DFT results

iron monoboride (Pnma) (-3% uniaxial strain along [100]) was studied in MS2, where its net magnetic moment equals 0.55 μB/atom. Experiment gives unstrained FeB (FeB type, Pnma) a saturation moment per atom of 0.56 μB (bulk magnetic measurements).
ZrWMnOs (I$\bar{4}$m2) was studied in r2SCAN, where its net magnetic moment equals 0.00 μB/atom.
Within PBE+U, CsMgVF$_6$ (Imma) is found to have a net magnetic moment of 0.22 μB/atom.
Within r2SCAN, MnAg (Pm-3m) (on the lattice of CdAg) is found to have a net magnetic moment of 2.22 μB/atom.
Within PBE+U, Mg$_2$NiZn$_7$O$_{10}$ (Cm) is found to have a net magnetic moment of 0.10 μB/atom.
Co$_6$GeSi$_5$ (Pmm2) (-1.5% uniaxial strain along [001]) was studied in PBEsol, where its net magnetic moment equals 0.20 μB/atom.
Sr$_3$Zr$_2$RuO$_9$ (P4/mmm) was studied in LDA, where its net magnetic moment equals 0.00 μB/atom.
Sr$_2$TiRuO$_6$ (P4/mmm) was studied in vdW-DF-cx (remark: doubtful), where its net magnetic moment equals 0.03 μB/atom.
Within PBE+U, Li3Co3AgO6 (P1) is found to have a net magnetic moment of 0.00 μB/atom.
A sheet of HfMoS4 was studied in r2SCAN (remark: doubtful), where its net magnetic moment equals 0.31 μB/atom.
PbMnI4 (R-3m) was studied in HSE06, where its net magnetic moment equals 0.83 μB/atom.
Within PBE, PdFe (Pm-3m) (on the lattice of CoFe) is found to have a net magnetic moment of 1.61 μB/atom. Experimentally, unstrained Fe0.5Pd0.5 (alloy, Fm-3m) has a saturation moment per atom of 1.604 μB.